MnN$_2$Rb [Fd$\bar{3}$m, no. 227] by isotropic Eliashberg theory in r2SCAN -> r2SCAN superconducting transition temperature from isotropic Eliashberg theory including any spin-orbit correction 14.1 K
ReB3 [P-6m2], gap: HSE06, wavelength: 193, period: 100, width: 30, height: 225 by r2SCAN, with independent particles -> index of refraction of the film at 193 nm 2.26, imaginary refractive index k of the film at 193 nm 1.67
N$_4$PbSiW [P6$_3$, no. 173] by r²SCAN -> crystallographic density D$_x$ 7.05 g cm⁻³, formation energy ΔE$_{cp}$ relative to the most competing phases 133 meV per atom, cohesive energy per atom 5.47 eV/atom
CuPt-ordered AsGa$_2$P by r²SCAN -> B$_0$ 80 GPa
CCaN$_2$ [R$\bar{3}$m, no. 166] by r2SCANh -> net magnetic moment μ 0.00 μB per atom
MgAl2O4 [R-3] by r²SCAN -> mean atomic volume 12.1 Å³/atom [experimental value: MgAl2O4 (Fd-3m): volume 9.87 Å³/atom (diffraction)]
Zr5Al3C7 [P3m1] by r²SCAN -> net magnetic moment μ 0.00 μB per atom
HfO$_4$Zr [Cmmm, no. 65], temperature: 300, grain: 20 by r²SCAN -> maximum directional lattice thermal conductivity at 300 K from the Boltzmann transport equation with r2SCAN 27.73 W/m-K, r2SCAN-BTE orientationally averaged lattice thermal conductivity at 300 K in the isotopically pure limit 20.12 W/m-K, 4ph scattering rate Γ$_{4ph}$ normalised by the total rate for heat-carrying modes at 300 K (BTE with r2SCAN force constants) 5.5 %, phonon mean free path at 50% cumulative lattice thermal conductivity at 300 K (BTE, r2SCAN) 35.2 nm, lattice thermal conductivity along the a axis at 300 K from the Boltzmann transport equation with r2SCAN 15.16 W/m-K, b-axis lattice thermal conductivity at 300 K from the Boltzmann transport equation with r2SCAN 16.89 W/m-K
MgCd [Cmmm] by r²SCAN -> formation enthalpy -0.10 eV/atom [experimental value: MgCd (Pmma): formation enthalpy -16.7 kJ/mol (298 K)]
MoS$_4$W [R3m, no. 160] by r2SCAN+rVV10 -> formation enthalpy -0.95 eV/atom
AgMgBe2AlTe5 [C2] by r2SCAN+rVV10 -> B$_0$ 51 GPa
CdTe3 [I4/mcm] by r2SCAN+rVV10 -> net magnetic moment μ 0.00 μB per atom
cubic Lu$_2$O$_3$ by r²SCAN -> crystallographic density D$_x$ 9.51 g cm⁻³, formation energy ΔE$_{cp}$ relative to the most competing phases -601 meV per atom, cohesive energy per atom 7.30 eV/atom [experimental value: density 9.42 g/cm³ (cubic, 293 K)]
NaLaSn2(P2S6)2 [P1], gap: HSE06, wavelength: 1550, thickness: 500 by r2SCAN with independent particles and HSE06's gap -> variation of the optical absorption onset with polarisation 0.21 eV, abs. coeff. (1550 nm) 0.00 per μm, theoretical maximum solar cell efficiency for a film 500 nm thick 3.3 %, IPA optical dielectric constant 6.43, Abbe value 10.8
WB4 [P63/mmc] by r²SCAN -> spectral width of the hyperbolic region 0.00 eV, CIELAB chroma C*$_{ab}$ 6, L* 77, a* (CIE 1976 L*a*b*) 0.00, CIELAB b* 6, lowest of the three principal plasma energies 2.23 eV
AsBiInLa(001) surface [P2$_1$/m, no. 11] by r2SCAN+rVV10 (remark: perhaps lowered by a distortion) -> surface energy σ 0.82 J/m^2
CdGa2SiN4 [R-3] by HSE -> calculated minimum direct energy gap 2.93 eV
AlInNa$_2$Sn$_4$(120) surface [P2$_1$, no. 4] by r²SCAN (remark: may be polar) -> surface energy σ 0.55 J/m^2
In$_2$Se$_3$ [Cc, no. 9], temperature: 600, bands: hse06, carriers: electrons, doping: 19 by strained cells' stresses (r2SCAN+rVV10) -> longitudinal elastic constant c$_l$ (input to AMSET) 54 GPa
3R-MoTe$_2$ [R3m, no. 160] by HSE -> calculated minimum direct energy gap 1.48 eV [experimental value: MoTe2 (P63/mmc): smallest direct gap 1.03 eV (room-temperature photoluminescence)]
AgAl$_2$O$_4$Pd [R$\bar{3}$m, no. 166] by r²SCAN -> mean atomic volume 10.7 Å³/atom
OZr$_3$ [P6$_3$22, no. 182] by r²SCAN -> mean atomic volume 17.9 Å³/atom [experimental value: OZr3 (R-3c): volume 17.83 Å³/atom (diffraction)]
BaO$_3$W [Pm$\bar{3}$m, no. 221] by r2SCAN+rVV10 -> formation enthalpy -2.65 eV/atom
Ag$_2$CdMg$_2$Te$_4$ [C2/m, no. 12] by r2SCAN+rVV10 -> B$_0$ 49 GPa